{"formula": "Ca3GeO", "sg": "Imma", "measured": "Ca3GeO (Pm-3m): volume = 21.14 Å³/atom (diffraction)", "xc": "DFT-PBEsol", "atomic volume [Å³/atom]": 20}